Simulation summary

BiHf$_{2}$KO$_{6}$ (Amm2) was studied in DFT-PBEsol, where its mean electron effective mass equals 1.07 m_e. Within rev-vdW-DF2, AlCs$_{2}$GaS$_{4}$ (C2) (under biaxial strain of -1.2% in the (001) plane) is found to have a hole mass (harmonic mean over directions) of 1.988 m_e, an energy relative to the unstrained cell of 0.979 meV/atom and a mean in-plane stress, positive in tension of -0.433 GPa. Within PET-MAD-S 1.6 (machine-learned potential), CuSn$_{4}$ (Ccce) (remark: doubtful: it relaxed to a cell whose proportions differ from the given one's by over 8%) is found to have a lowest optical phonon at the zone centre (negative if imaginary) of 28.30 cm⁻¹. O$_{4}$ScTa (Cmmm) ((100) in-plane biaxial strain of -3%, no out-of-plane cell relaxation) was studied in DFT-PBEsol, where its energy relative to the unstrained cell equals 39.53 meV/atom and its mean in-plane stress, positive in tension equals -18.79 GPa. Within PBE+U, Ba$_{5}$O$_{15}$V$_{4}$ (P$\bar{3}$m1) is found to have a largest spin moment on one atom of 0.000 μB. In the lab, NSc (Fm-3m) shows a volume of 10.94 Å³/atom (diffraction). B1 NSc was studied in DFT-PBEsol, where its volume equals 11.1 Å³/atom. Within SevenNet-l3i5 (machine-learned potential), AgBiF4 (Cmmm) is found to have a lowest optical phonon at the zone centre (negative if imaginary) of 47.33 cm⁻¹. Within PET-OMAD-S (machine-learned potential), wurtzite GeSi is found to have a lowest optical phonon at the zone centre (negative if imaginary) of 68.73 cm⁻¹.